Computed values

PET-OMat-S (machine-learned potential) gives Mo4W (I4/m) an average volume per atom of 15.9 Å³/atom.

DFT (PBE) predicts that Cu3AsSe4 (I-42m) (+1.5% uniaxial strain along [100]) has an average volume per atom of 22.3 Å³/atom.

PET-OMAD-S (machine-learned potential) predicts that Cs2I9LiPb3 (P-3m1) has an average volume per atom of 48.6 Å³/atom.

CHGNet 0.3.0 (machine-learned potential) gives hafnium zirconate (P2_1/c) (-1.5% equibiaxial strain in (001)) an average volume per atom of 12.8 Å³/atom.

SevenNet-l3i5 (machine-learned potential) predicts that AgAl3Sn (Cm) (at 2.5 GPa) (remark: doubtful) has an average volume per atom of 18.6 Å³/atom.

DFT (PBEsol) gives NbO4V (I-4m2) (+0.5% equibiaxial strain in (001)) an average volume per atom of 12.0 Å³/atom.

PET-OMAD-S (machine-learned potential) predicts that S5TaV (P2/m) (at 2 GPa) has an average volume per atom of 19.2 Å³/atom.

DFT (PBEsol) predicts that CoNi3Ge4 (R3) has an average volume per atom of 12.4 Å³/atom.

revPBE predicts that cuprite red copper oxide has an average volume per atom of 13.6 Å³/atom. When it is measured, the volume is 12.97 Å³/atom (diffraction).

r2SCAN meta-GGA predicts that S5SbTa (I4mm) has an average volume per atom of 34.2 Å³/atom.

SevenNet-0 (machine-learned potential) predicts that Cu2Se2Tl (I4/mmm) has an average volume per atom of 21.4 Å³/atom.

DFT (PBEsol) gives AuCuNi4Sn2 (Amm2) (uniaxial strain ∥ [100]: -1%) an average volume per atom of 13.6 Å³/atom.

DFT (PBEsol) predicts that ZnSO4 (Pnma) (-1.6% uniaxial strain along [010]) (remark: doubtful: the cell may not be fully relaxed) has an average volume per atom of 11.3 Å³/atom. In experiments on unstrained ZnSO4 (Pnma), the volume is 11.48 Å³/atom (diffraction).

DFT (PBE) gives AlN3Sc2 (I4/mmm) (uniaxial strain ∥ [110]: +2%) an average volume per atom of 10.8 Å³/atom.

optB86b-vdW gives cubic columbium carbide an average volume per atom of 11.2 Å³/atom. Experiment gives it a volume of 11.16 Å³/atom (diffraction).

DFT (PBEsol) gives CdMnTe2 (P4/mmm) (remark: not the ground state) an average volume per atom of 25.0 Å³/atom.

DFT-LDA gives NbO8TaW2 (Cmmm) an average volume per atom of 11.2 Å³/atom.

DFT (PBEsol) predicts that Si5Ge7 (Cm) (at 3 GPa) has an average volume per atom of 20.9 Å³/atom.

PET-OMat-S (machine-learned potential) predicts that AlCuRu (F-43m) has an average volume per atom of 15.2 Å³/atom.

PBE+D4 predicts that K3SbTe4 (I-43m) has an average volume per atom of 37.5 Å³/atom.

CHGNet 0.3.0 (machine-learned potential) gives spinel MnO4Rh2 (+2.4% equibiaxial strain in (001)) an average volume per atom of 12.0 Å³/atom.

MACE-MPA-0+D3(BJ) (machine-learned potential) predicts that SBN50 (P2/m) has an average volume per atom of 15.3 Å³/atom.

DFT (PBE) predicts that SnGe (P63mc) has an average volume per atom of 29.9 Å³/atom.

DFT (PBEsol) predicts that PtPdFe2 (C2/m) has an average volume per atom of 13.4 Å³/atom.